RPBE predicts that Pd3Te2 in Cmcm (reactions: hydrogen, pH: 0) has a RPBE-calculated limiting potential UL for H₂ evolution of -0.24 V and a ΔG_H* (RPBE) of 0.24 eV.
DFT (r2SCAN) predicts that the La-Ni-Ga compound LaNiGa in Pnma has an E_form of -0.57 eV/atom.
an optimally tuned hybrid (PBE-based, with a spin-orbit correction) predicts that Cd1 Cu2 S2 Si1 Te2 in C2 has a calculated direct–fundamental bandgap difference (optimally tuned hybrid functional) of 0.00 eV.
DFT (r2SCAN) gives the scandium indium selenide ScInSe₂ in R3̄m a net magnetic moment μ of 0.00 Bohr magnetons per atom.
r2SCAN+rVV10 gives Ba3Sc(CO3)F7 in Cmcm an atomic volume of 15.1 A^3/atom. In experiments on it, the volume is 15.43 Å³/atom (diffraction).
DFT (r2SCAN) predicts that dihafnium nitride in Pnnm has an E_form of -1.35 eV/atom.
hybrid DFT (HSE06) predicts that AgBiTe2 in R-3m has a calculated band-gap energy of 0.30 eV. When AgBiTe2 (rocksalt (B1), Fm-3m) is measured, the band gap is 0.3 eV.
PBE0 gives the lutetium aluminum molybdenum oxide Lu₁₇Al₆MoO₃₆ in P1 (remark: the magnetic order is undecided) a net magnetic moment μ of 0.05 Bohr magnetons per atom.
DFT (r2SCAN) gives manganese gallium nitride in Pm3̄m a site magnetic moment (max.) of 3.15 Bohr magnetons, a magnetization of 0.64 T, a Fermi-level spin polarization magnitude of 14 % and an energy advantage of parallel spin alignment over the best alternative arrangement of -109 meV per magnetic atom. As measured, it has an ordered moment of 2.34 μB (cubic, for Mn, 4.2 K).
DFT (r2SCAN) predicts that Ba8Sr2Au3IrO16 in Pmm2 (remark: the magnetic order is undecided) has a net magnetic moment μ of 0.07 Bohr magnetons per atom.
r2SCAN+U, scaled to measurement predicts that Ca2Sn3O8 in R-3m has a Mn²⁺ emission energy (r2SCAN+U) of 1.98 eV.
DFT (r2SCAN) gives HoNi2Al5 in Immm an atomic volume of 16.0 A^3/atom.
optB86b-vdW gives tetradymite (Bi2Te2S) in R-3m a density of 7.39 g/cm³ and an energy above the lowest-energy combination of other phases of -14 meV atom⁻¹. Measurements on it find a density of 7.4 g/cm³ (tetradymite).
the study of adsorption in HSE06+D4 (starting from r2SCAN's structures) gives the (100) facet of tetragonal double perovskite Sr₂GaSbO₆ a H₂O adsorption energy (HSE06+D4) of -1.02 eV.
DFT (r2SCAN) predicts that the manganese tungsten nitride Mn₃₁WN₃₂ in I4/mmm has a density of 6.50 g/cm³, an energy above the lowest-energy combination of other phases of 22 meV atom⁻¹, a cohesion energy of 4.65 eV/atom and a Fermi-level density of states of 0.29 per eV per atom.
r2SCAN+rVV10 predicts that SrEr2Se4 in P2/m has an atomic volume of 29.2 A^3/atom.